{"formula": "BaAg2Si2", "sg": "I4/mmm", "xc": "r2SCAN+SOC", "mean atomic volume [Å3/atom]": 21.8}
{"formula": "Ga", "sg": "R-3m", "case": "at 2 GPa", "xc": "DFT-PBEsol", "mean atomic volume [Å3/atom]": 21.2, "measured": "Ga (Cmcm) at ambient pressure: volume = 18.63 Å³/atom (220 K, diffraction)"}
{"formula": "TiNb2RuN4", "sg": "Pmm2", "xc": "DFT-PBEsol", "mean atomic volume [Å3/atom]": 10.6}
{"formula": "InAuNiSn", "sg": "P3m1", "case": "+1.5% biaxial strain in the (11-20) plane", "xc": "DFT-PBEsol", "mean atomic volume [Å3/atom]": 19.4}
{"formula": "MAX-phase GaV2C", "xc": "r2SCAN+SOC", "mean atomic volume [Å3/atom]": 11.8}
{"formula": "CdGeTeO6", "sg": "P312, #149", "xc": "DFT-HSE06", "mean atomic volume [Å3/atom]": 12.0}
{"formula": "TaSi2C3", "sg": "P3m1, #156", "xc": "DFT-PBEsol", "mean atomic volume [Å3/atom]": 11.6}
{"formula": "CuC2N3", "sg": "Cmcm, #63", "case": "+2% biaxial strain parallel to (010)", "xc": "r2SCAN+D3(BJ)", "mean atomic volume [Å3/atom]": 13.1}
{"formula": "CdAlLa2", "sg": "Cmmm, #65", "xc": "PET-MAD-S 1.6 (machine-learned potential)", "mean atomic volume [Å3/atom]": 28.9}
{"formula": "Li2BaSnO4", "sg": "I-42m", "xc": "MACE-MPA-0+D3(BJ) (machine-learned potential)", "mean atomic volume [Å3/atom]": 14.1}
{"formula": "Sn3SeS5", "sg": "P3m1", "case": "-0.75% biaxial strain in the (0001) plane", "xc": "r2SCAN+D3(BJ)", "mean atomic volume [Å3/atom]": 23.3}
{"formula": "RhCdTlCl6", "sg": "P312, #149", "case": "-1% biaxial strain parallel to (10-10)", "xc": "SCAN+rVV10", "mean atomic volume [Å3/atom]": 27.2}
{"formula": "SiC2N4", "sg": "Pn-3m, #224", "xc": "PET-OMAD-S (machine-learned potential)", "mean atomic volume [Å3/atom]": 21.2}
{"formula": "Ga4PAs3", "sg": "Amm2", "xc": "DFT-r2SCAN", "mean atomic volume [Å3/atom]": 22.1}
{"formula": "Mg2AsP7", "sg": "P1", "xc": "PBEsol0+SOC", "mean atomic volume [Å3/atom]": 19.6}
{"formula": "NaPN2", "sg": "Fd-3m, #227", "xc": "DFT-r2SCAN", "mean atomic volume [Å3/atom]": 12.4, "measured": "NaPN2 (I-42d): volume = 10.78 Å³/atom (diffraction)"}